PBE+D3(BJ) gives monoclinic MoS6W2 in Cm ((001) biaxial strain, ε = +2.4%) a hole effective mass mh* harmonically averaged over directions of 0.683 m₀, a strain energy per atom of 8.611 meV per atom and a direction-averaged in-plane stress σip (positive for tension) of 3.282 GPa. PBE+D3 predicts that orthorhombic CdFH3Hg in Amm2 has a hole effective mass mh* harmonically averaged over directions of 0.480 m₀. PBEsol predicts that pyrite-type O2Sn in Pa-3 has a longitudinal sound velocity vl (polycrystalline) of 6.866 km s⁻¹, a speed of sound (shear waves, polycrystal) of 3.756 km s⁻¹ and a θD from elastic constants of 557.8 K. As measured, O2Sn (cassiterite, P42/mnm) has a transverse speed of sound of 3.4 km/s. As measured, O2Sn (rutile, P42/mnm) has a longitudinal speed of sound of 7.062 km/s (298 K, Hill average from single-crystal constants, ultrasonic pulse) and a Debye temperature of 563 K. CHGNet 0.3.0 (machine-learned potential) gives tetragonal GaInTe2 in I4/mcm ((001) biaxial strain, ε = +3.6%) a mean atomic volume of 33.0 Å³ per atom. LDA gives orthorhombic Si2TiZr in Pmmm a formation enthalpy of -0.60 eV per atom. PBE+U predicts that rhombohedral C3Fe15Ga2Gd2 in R-3m has a calculated E_CBM − E_VBM over the mesh k-points only (may exceed the true Eg, taken as 0 if below 0.1 eV) of 0.00 eV. MACE-MPA-0 (machine-learned potential) predicts that hexagonal BaVSe3 in P63/mmc (+3% biaxial strain in the (0001) plane, other dimensions held) has a strain energy per atom of 11.35 meV per atom and a direction-averaged in-plane stress σip (positive for tension) of 2.248 GPa. PBEsol gives trigonal AlBN2 in P3m1 (at 16 gigapascals) a min. optical phonon freq. at Γ (imag. as negative) of 298.1 1/cm and a mean high-frequency relative permittivity of 4.876. PBEsol gives YInGa2O6 in P-3m1 a hole effective mass mh* harmonically averaged over directions of 1.953 m₀. PBEsol0 gives tetragonal CaMnSb2 in I4/mmm (at 8 gigapascals) a magnetization M of 0.00 μ_B/atom. PBE gives SiC in Pmm2 (+2.4% biaxial strain in the (010) plane) a mean atomic volume of 11.1 Å³ per atom. In experiments on unstrained SiC (R3m), the volume is 10.33 Å³/atom (diffraction). PBE gives Cs2SiBrI5 in I4mm a mean atomic volume of 43.1 Å³ per atom.